Formula	Symmetry	Case	lab value	Method	Remark	Result
graphite (C)	No. 194	+1% axial strain in the [1-100] direction	unstrained C (P63/mmc): volume = 8.82 Å³/atom (diffraction)	GFN1-xTB (tight binding)	-	volume 8.6 Å^3/atom
Mo3TiC2Sn2	No. 156	-	-	r²SCAN	-	room-temperature resistivity 38.3 μΩ cm
Ag3AuSe2	No. 155	fixed Ag3AuS2 cell	-	r²SCAN	-	average nearest-neighbor distance 2.442 Å; avg. NN distance at the Se site (4 neighbors) 2.462 Å
MgTe	No. 166	-3% axial strain in the [11-20] direction	unstrained MgTe (F-43m): band gap = 3.6 eV	HSE06+D3(BJ)	-	calculated bandgap 2.77 eV
Hg6S2Te3Se	P1	-	-	Stillinger-Weber (force field)	-	lowest ω_opt(Γ) (< 0 if imaginary) 41.99 cm-1
MgCuIn	No. 216	-	-	optPBE-vdW	-	bulk modulus 54 GPa
Ag2HgSnS3Se	No. 8	-	-	r²SCAN	-	calculated bandgap 0.19 eV
RbBrF2	P63/mmc	+1% biaxial strain in the (0001) plane	-	AM05	without LO-TO splitting	highest optical phonon frequency at Γ 509 cm-1
Ir2PtNi	I-4m2	-	-	GGA-PBEsol	-	elastic constant C13 239.4 GPa; elastic constant C33 504.9 GPa; elastic constant C44 186.1 GPa; Poisson's ratio (Voigt–Reuss–Hill average) 0.294; aggregate compressional wave velocity V_P 5.200 km s⁻¹; isotropic aggregate V_S 2.807 km s⁻¹
NbZrCN	No. 25	-	-	r²SCAN	-	volume 11.6 Å^3/atom
ordered chalcopyrite ZnSnP2	-	at p = 1 GPa	ZnSnP2 (I-42d) at ambient pressure: band gap = 1.45 eV (298 K)	r²SCAN	-	calculated direct band gap 1.335 eV
WRuAg2	Cmcm	-	-	GGA-PBEsol	-	theoretical density 13.46 g/cm³; average nearest-neighbor distance 2.609 Å; unit-cell parameter a 5.222 Å; unit-cell edge length b 10.28 Å; lattice parameter c 4.602 Å; avg. NN distance at the Ag site (12 neighbors) 2.820 Å
Ba2VO4	I4/mmm	+2% biaxial strain in the (100) plane	-	MACE-MPA-0 (machine-learned potential)	-	strain energy per atom 5.663 meV per atom; mean biaxial stress (tension positive) 2.788 GPa
CaPtPb2O6	No. 65	+4.5% axial strain in the [100] direction	-	MACE-MPA-0 (machine-learned potential)	-	volume 15.2 Å^3/atom
NaBiHf2O6	No. 44	-	-	G0W0+BSE	-	exciton binding energy (lowest direct state) 0.421 eV; energy of the lowest optically active exciton 4.285 eV; n_BSE(589 nm) 2.380
Zr3Sn	No. 63	fixed Ti3Sn cell	-	r2SCAN+SOC	-	near-Fermi-level density of states (DOS, window half-width ≈ 0.2 eV) 0.574 states/eV per atom
Al2BP3	No. 119	-	-	PET-OMAD-S (machine-learned potential)	-	elastic constant C44 65.56 GPa; Poisson's ratio (Voigt–Reuss–Hill average) 0.271; empirically predicted hardness H_V 8.250 GPa; aggregate compressional wave velocity V_P 8.286 km s⁻¹; isotropic aggregate V_S 4.642 km s⁻¹; Debye temperature Θ_D from the average sound velocity 595.8 K
Cs2LaBiTe4	No. 10	-	-	WC	-	ΔH_f -1.02 eV/atom
LiZnSn	No. 216	-	-	HSE06	-	elastic constant C44 10.99 GPa; Poisson's ratio (Voigt–Reuss–Hill average) 0.388; aggregate compressional wave velocity V_P 3.103 km s⁻¹; isotropic aggregate V_S 1.325 km s⁻¹; Debye temperature Θ_D from the average sound velocity 165.5 K
Cd3Mg3S2Se4	No. 164	-	-	r²SCAN	-	ΔH_f -1.08 eV/atom
SrSbNO2	No. 46	-	-	GGA-PBEsol	-	ΔH_f -1.41 eV/atom
Ag2GeSeTe2	Cmc21	-	-	GGA-PBEsol	without LO-TO splitting	highest optical phonon frequency at Γ 232 cm-1
AgHg2InSe2S2	Cm	-	-	GAM	-	highest phonon frequency at q = 0 for the cell used in the calculation 253.6 cm-1
RuPt5	Cmmm	-	-	GGA-PBEsol	-	bulk modulus 296 GPa
SrPdAuSi2	No. 119	+2.4% axial strain in the [110] direction	-	MACE-MPA-0 (machine-learned potential)	-	strain energy per atom 2.133 meV per atom; stress along the uniaxial loading direction (positive for tension) 1.424 GPa
YIrAl4Si2	No. 123	-	-	HSE06	-	ΔH_f -0.65 eV/atom
Ba2HfSe4	No. 139	-	-	GGA-PBEsol	doubtful	electron effective mass m* 0.19 mₑ
TiSiC2	No. 160	at p = 3 GPa	-	GGA-PBEsol	-	volume 11.4 Å^3/atom
SnSi3CGe3	No. 156	-	-	HSE06	-	calculated bandgap 0.00 eV
CaCd3O4	No. 221	-	-	GGA-PBEsol	-	volume 13.0 Å^3/atom
SrP4	No. 14	-	-	r²SCAN	-	ΔH_f -0.58 eV/atom
BaIr	No. 166	at p = 4 GPa	-	GGA-PBEsol	-	volume 26.8 Å^3/atom